When AuCu3 (Pm-3m) at ambient pressure is measured, the volume is 13.08 Å³/atom (diffraction).
Task: estimate the PBEsol result for L12 AuCu3 (at a pressure of 4 GPa).
Answer: average volume per atom 12.5 Å³/atom

Task: estimate the PBEsol result for Ca2Pd3Ge (space group R-3m).
Answer: near-Fermi-level density of states (DOS, window half-width ≈ 0.2 eV) 0.299 states/eV per atom

Task: estimate the PBEsol result for Mg4GeSiO8 (space group P3m1).
Answer: theoretical electronic band gap 3.91 eV

Task: estimate the PBEsol result for WAg (space group Pm-3m).
Answer: near-Fermi-level density of states (DOS, window half-width ≈ 0.2 eV) 1.231 states/eV per atom, average vF 3.867 10⁵ m/s and ΔE relative to Cmmm 507.3 meV atom⁻¹

Q: What does r²SCAN+rVV10 give for Na4RuPtSb4 (space group C2/m)?
A: The average volume per atom is 24.8 Å³/atom.

Task: estimate the PBEsol result for Al7GaN4P4 (space group Pm) (+4.5% shear strain between [010] and [001]).
Answer: nearest-neighbor distance averaged over all atoms 2.048 Å, shortest N–X distance (X in the first shell) 1.923 Å and d_max from N to its first coordination shell 2.135 Å

When LuTlSe2 (R-3m) is measured, a = 4.066, c = 23.177 Å (powder XRD).
Q: What does PBEsol give for LuTlSe2 (space group R-3m)?
A: The calculated density is 8.314 g cm⁻³, the nearest-neighbor distance averaged over all atoms is 2.911 Å, the unit-cell parameter a is 4.028 Å, the length of lattice vector c is 22.91 Å and the mean distance d_avg of the 6 nearest atoms from the Lu site is 2.801 Å.

Task: estimate the PET-OMat-S (machine-learned potential) result for ordered ZnS0.25Se0.75 (space group P4/mmm).
Answer: average volume per atom 18.8 Å³/atom

Q: What does PBE give for cuprite (Cu2O) (uniaxial strain ε = +3% along [111])?
A: The lowest Γ-point phonon frequency excluding acoustic modes (imaginary reported as negative) is 61.45 cm-1.

Q: What does PET-OMAD-S (machine-learned potential) give for Ga2Al4AsPSb4 (space group P3m1) (under biaxial strain of -2.4% in the (0001) plane, other dimensions fixed)?
A: The energy relative to the unstrained structure is 13.55 meV atom⁻¹ and the avg. in-plane stress (+ = tension) is -3.619 GPa.

Task: estimate the PET-OMat-S (machine-learned potential) result for C15 CaPd2 (space group Fd-3m) (remark: without LO-TO splitting).
Answer: highest phonon wavenumber at q = 0 (without LO–TO splitting) 238 cm-1

Q: What does rVV10 give for WZrS2Te2 (space group P-6m2)?
A: The elastic constant C33 is 54.12 GPa and the elastic constant C44 is 12.37 GPa.

Q: What does PBE give for WMoN2 (space group P-6m2)?
A: The formation enthalpy is -0.31 eV per atom.

Experiment gives TiO2 (Pbca) a volume of 10.72 Å³/atom (diffraction).
Q: What does SevenNet-l3i5 (machine-learned potential) give for brookite TiO2?
A: The average volume per atom is 11.0 Å³/atom.

Q: What does HSE06@PBE give for a sheet of In3GaSe3S (+2.4% biaxial strain in its plane)?
A: The theoretical direct gap Eg,dir is 1.840 eV.

Q: What does WC give for Zr2RuN3 (space group P-3m1)?
A: The average volume per atom is 11.0 Å³/atom.

As measured, AuIn (phase not stated) has a formation enthalpy of -10.8 kcal/mol (298.15 K).
Q: What does PBEsol give for AuIn (space group Pm-3m)?
A: The formation enthalpy is -0.12 eV per atom.

Q: What does r2SCAN give for Y2Mg3Ag5 (space group Amm2) (using the Y2Mg3Cd5 cell parameters)?
A: The nearest-neighbor distance averaged over all atoms is 2.837 Å and the d_avg (Ag site to first-shell neighbours) is 2.872 Å.

Task: estimate the rev-vdW-DF2 result for Zn5Ge3O8 (space group Cm) (at a pressure of 1 GPa).
Answer: unit-cell parameter a 4.729 Å, cell parameter along the b axis 4.100 Å, length of lattice vector c 19.32 Å, calculated density 6.003 g cm⁻³ and nearest-neighbor distance averaged over all atoms 1.941 Å

Q: What does LDA give for SnZr2WSe8 (space group P3m1) (remark: doubtful: it includes the strain energy of another functional's geometry)?
A: The formation enthalpy is -0.77 eV per atom.

Task: estimate the r2SCAN result for ordered Ge0.3Si0.7 (space group Imm2).
Answer: average volume per atom 20.8 Å³/atom

In experiments on unstrained NiAl (CsCl structure, Pm-3m), the band gap is 0 eV (metallic, no gap).
Task: estimate the PBEsol result for B2 NiAl ((110)-plane biaxial strain: -3%).
Answer: theoretical electronic band gap 0.00 eV

Task: estimate the PBEsol result for AlNO4 (space group P2_1).
Answer: formation enthalpy -1.11 eV per atom

Q: What does PBE give for ordered NbAs0.5P0.5 (space group Imm2) ((001)-plane biaxial strain: +1%)?
A: The unit-cell parameter a is 3.418 Å, the cell parameter along the b axis is 3.463 Å, the length of lattice vector c is 11.48 Å, the calculated density is 7.128 g cm⁻³, the nearest-neighbor distance averaged over all atoms is 2.575 Å and the shortest As–X distance (X in the first shell) is 2.626 Å.